Calculations on SnGe3TeSe3 in Pm, monoclinic with HSE06@PBE yield a computed band gap of 1.04 eV.
Calculations on ordered MoSe0.5Te1.5 in P3m1, trigonal (uniaxial strain ε = -1% along [0001]) with PBE+rVV10L yield a computed band gap of 0.49 eV.
Calculations on CaSrHf2O6 in Amm2, orthorhombic with DFT (LDA) yield a computed band gap of 3.81 eV.
With DFT-PBEsol, we obtain for Pb3SSe2 in Immm, orthorhombic a computed band gap of 0.16 eV.
Calculations on Hf3SnO8 in P-43m, cubic with B3LYP yield a computed band gap of 6.02 eV.
With rev-vdW-DF2, we obtain for Mo3ReS8 in Pmm2, orthorhombic (biaxial ε_∥ = -1%, (010) plane) a computed band gap of 0.00 eV.
With HSE06@PBE, we obtain for K2NiF4-type C2S a computed band gap of 6.43 eV.
Measurements on unstrained SiO2 (phase not stated) find a band gap of 9.0 eV (300 K). Calculations on ideal beta-cristobalite silicon dioxide (biaxial ε_∥ = +0.5%, (111) plane) with PBE0@PBE yield a computed band gap of 7.92 eV.
Calculations on Mg2Zn2S3Se in P1, triclinic (Cm atomic arrangement with 58% mixed pairs) with DFT-PBE (remark: doubtful: it relaxed to a cell whose proportions differ from the given one's by over 8%) yield a computed band gap of 2.20 eV.
Experiment gives unstrained MgGeO3 (Pbca) an optical gap of 5.68 eV (polycrystal, 295 K, diffuse reflectance). With DFT-r2SCAN, we obtain for clinoenstatite-type magnesium metagermanate (uniaxial strain ε = +1.2% along [001]) a computed band gap of 3.29 eV.
With TPSS, we obtain for Pb2TiSnO6 in Fm-3m, cubic (uniaxial strain ε = +2% along [001]) a computed band gap of 2.44 eV.
Calculations on ordered PbGe0.5Sn0.5 in P3m1, trigonal (at a pressure of 3 GPa) with r²SCAN+SOC yield a computed band gap of 0.00 eV.
Calculations on orthorhombic sodium hydroxide with PBE0@PBE yield a computed band gap of 5.57 eV.
With DFT-r2SCAN, we obtain for Au3Ag3Sn2 in Pmm2, orthorhombic a computed band gap of 0.00 eV.
With DFT (LDA), we obtain for ZrTa2C3 in C2/m, monoclinic (C2/m ordered phase) a computed band gap of 0.00 eV.
Calculations on Mo3TlN in Pm-3m, cubic with DFT-r2SCAN yield a computed band gap of 0.00 eV.
Calculations on ordered K0.5Na0.5Cl in R-3m, rhombohedral with GW (G0W0@PBE) yield a computed band gap of 7.75 eV.
With DFT-HSE06, we obtain for Ga5PAs3Sb in R3m, rhombohedral a computed band gap of 0.40 eV.
Calculations on K2TaSbO6 in P4/mmm, tetragonal with DFT-PBEsol yield a computed band gap of 0.62 eV.
With DFT-HSE06, we obtain for CeOTe in F-43m, cubic a computed band gap of 1.56 eV.
With DFT-r2SCAN, we obtain for HfTiNbN3 in I4mm, tetragonal a computed band gap of 0.00 eV.
Experiment gives unstrained AlN (wurtzite, P63mc) a band gap of 6.2 eV (300 K, direct). With HSEsol, we obtain for aluminum nitride (biaxial ε_∥ = +1.6%, (10-10) plane) a computed band gap of 5.65 eV.
Calculations on WMoSe2Te2 in P-6m2, hexagonal (biaxial ε_∥ = -0.5%, (0001) plane) with DFT (LDA) yield a computed band gap of 0.69 eV.
Experiment gives C (Fd-3m) a band gap of 5.5 eV (diamond, 298 K). With DFT (LDA), we obtain for diamond (carbon) a computed band gap of 4.09 eV.
Calculations on Li2Ga2Se3Te in P3m1, trigonal with DFT-HSE06 yield a computed band gap of 0.00 eV.
Calculations on YAl3N4 in Pm-3m, cubic (same cell size and shape as ScAl3N4) with DFT-PBEsol yield a computed band gap of 1.47 eV.
In experiments on CdTe (phase not stated), the band gap is 1.5 eV (bulk crystal). With SCAN, we obtain for cadmium telluride in P6422, hexagonal a computed band gap of 0.40 eV.
Calculations on ordered In0.75Ga0.25N in C2/m, monoclinic (biaxial ε_∥ = +1.6%, (001) plane) with GLLB-SC yield a computed band gap of 0.54 eV.
In experiments on unstrained Cs2SnCl6 (vacancy-ordered double perovskite, Fm-3m), the band gap is 3.9 eV. Calculations on vacancy-ordered double perovskite cesium hexachlorostannate(IV) (uniaxial ε_[001] = +2.4%, ε_⊥ = 0) with DFT-PBEsol yield a computed band gap of 2.60 eV.
In experiments on GaN (hexagonal, P63mc), the band gap is 3.4 eV. With GW (G0W0@PBE), we obtain for gallium(III) nitride in P63/mmc, hexagonal a computed band gap of 2.40 eV.
With DFT-PBEsol, we obtain for cupric sulfide in P42/mmc, tetragonal a computed band gap of 0.00 eV.
Experimentally, Si3N4 (amorphous) at ambient pressure has a band gap of 5.0 eV (approximate value). With MS2, we obtain for willemite-II silicon nitride (at a pressure of 6 GPa) a computed band gap of 4.55 eV.